uranium(VI) oxide (UO₃) (#63) by r2SCAN+rVV10 → formation energy -3.15 eV atom⁻¹; vs measured: UO3 (phase not stated): formation enthalpy = -291 kcal/mol (298 K)
PtGdGe (#62) by r2SCAN → energy released on N₂ uptake 2.57 eV per molecule, N₂ uptake by weight in the first reaction step 1.6 %
Fe₂MnLi₃F₁₂ (#18) by r2SCAN+U → crystallographic density D_x 3.56 g/cm³, formation energy ΔE_cp relative to the most competing phases 5 meV atom⁻¹
KRuO3 (R-3) by r2SCAN → crystallographic density D_x 4.31 g/cm³, crystal binding energy relative to isolated atoms 4.48 eV atom⁻¹
MgNaKTe₂ (#12) by PBE → calculated E_g^dir 2.23 eV
Al₄ZnCo₂ (#12) by r2SCAN → mean atomic volume 13.8 A^3/atom
Rb2GeF6 (P63mc) by PBE → formation energy -2.75 eV atom⁻¹
Mo₂CrRbO₈ (#147) by r2SCAN → mean atomic volume 16.8 A^3/atom
double perovskite BiLuSr₂O₆ by PBE → crystallographic density D_x 7.28 g/cm³, formation energy ΔE_cp relative to the most competing phases -51 meV atom⁻¹, crystal binding energy relative to isolated atoms 5.28 eV atom⁻¹
Ti12O7 (R-3) by r2SCAN → mean atomic volume 11.6 A^3/atom
ZrICl (#11) by a learned potential, on a structure that the potential relaxed and DFT didn't → volume of the MLFF-optimized structure without DFT optimization 26.42 A^3/atom, formation energy from a machine-learning potential on its own relaxed structure without DFT relaxation -1.411 eV atom⁻¹, ΔE_MLIP vs. competing phases (MLIP-relaxed, not DFT-relaxed) 76 meV atom⁻¹
GeAs₂Te₄ (#160) by vdW-DF3-opt2 → net magnetization 0.00 μB per atom
RbK3Pt2Te4 (Pmmn) by r2SCAN+rVV10 → crystallographic density D_x 5.66 g/cm³, formation energy ΔE_cp relative to the most competing phases 1 meV atom⁻¹, crystal binding energy relative to isolated atoms 3.52 eV atom⁻¹
FeCaO₂Cl (#12) by r2SCAN+U → largest atomic magnetic moment 3.81 Bohr magnetons, magnetic polarization J 0.00 T, min(E_non-FM) − E_FM -109 meV per magnetic atom
arsenic(III) oxide (As₂O₃) (#34) by PBE → formation energy -1.03 eV atom⁻¹; vs measured: As2O3 (P21/c): formation enthalpy = -654.7 kJ/mol (298.15 K, critical compilation of thermochemical measurements)
Ti5MoSb2 (I4/mcm) by r2SCAN → bulk elastic modulus 125 GPa